Simulation summary

IF₃ (Cmc2₁, #36); rev-vdW-DF2 (remark: doubtful); a: 5.307 Å; b-axis lattice constant: 7.846 Å
HfSiO4 (I41/amd); r2SCAN meta-GGA; average volume per atom: 11 Å³/atom; vs observed: volume 10.73 Å³/atom (diffraction)